{"formula": "Ru2CoPd", "sg": "P4/mmm", "xc": "DFT-PBE", "formation energy per atom [eV per atom]": 0.2}
{"formula": "CaCoOS", "sg": "Cmcm", "xc": "MACE-MPA-0 (machine-learned potential)", "bulk modulus K [GPa]": 76}
{"formula": "DyNi8As5", "sg": "Pmmn", "xc": "DFT-PBE", "volume [Å^3/atom]": 14}
{"formula": "Mg3SSeTe", "sg": "P3m1", "xc": "SevenNet-0 (machine-learned potential)", "minimum optical phonon frequency ω_min at the Γ point (imaginary modes negative) [cm^-1]": 47.99}
{"formula": "B1 HfN", "case": "(001) plane strained biaxially by -1.5%", "observed": "unstrained HfN (Fm-3m): volume 11.53 Å³/atom (diffraction)", "xc": "DFT-r2SCAN", "volume [Å^3/atom]": 11}
{"formula": "NiSbS2Te2", "sg": "P-6m2", "xc": "DFT-PBEsol", "N(E) within ~0.2 eV of EF [states/eV per atom]": 0.526}
{"formula": "TiNbGe4", "sg": "F222", "case": "at 20 GPa", "xc": "PET-OMAD-S (machine-learned potential)", "volume [Å^3/atom]": 14}
{"formula": "NdSb", "sg": "I4/mmm", "case": "+1.5% [100]/[001] shear strain", "observed": "unstrained NdSb (phase not stated): ordered moment 2.99 μB (for Nd, 4.2 K)", "xc": "DFT-PBEsol", "N(E) within ~0.4 eV of EF [states/eV per atom]": 2.778, "largest on-site spin moment [Bohr magnetons]": 3.004, "E_strained − E_unstrained [meV per atom]": 0.290, "tangential stress [GPa]": 0.202}
{"formula": "MgHgZnTe3", "sg": "P3m1", "xc": "SevenNet-l3i5 (machine-learned potential)", "formation energy per atom [eV per atom]": -0.3}
{"formula": "Hg2TeO3", "sg": "Pma2", "xc": "rVV10", "formation energy per atom [eV per atom]": -0.7}
{"formula": "In6Se5S", "case": "2D sheet, isotropic in-plane strain of +1%", "xc": "MS2", "electron effective mass m* [m_e]": 0.20}
{"formula": "AlB2P2As", "sg": "I-4m2", "xc": "r2SCAN+D3(BJ)", "remark": "doubtful: it includes the strain energy of another functional's geometry", "formation energy per atom [eV per atom]": -0.3}
{"formula": "ReNiP", "sg": "P-62m", "xc": "PET-OMat-S (machine-learned potential)", "minimum optical phonon frequency ω_min at the Γ point (imaginary modes negative) [cm^-1]": 96.44}
{"formula": "Co3NiC2", "sg": "Pm", "case": "-2.4% biaxial strain in the (001) plane", "xc": "SevenNet-0 (machine-learned potential)", "volume [Å^3/atom]": 9}
{"formula": "Ru6GeAs", "sg": "R-3m", "xc": "PET-OMat-S (machine-learned potential)", "minimum optical phonon frequency ω_min at the Γ point (imaginary modes negative) [cm^-1]": 43.17}
{"formula": "alpha-AlAsO4", "observed": "formation enthalpy -1431.1 kJ/mol (298.15 K)", "xc": "SevenNet-0 (machine-learned potential)", "formation energy per atom [eV per atom]": -2.0}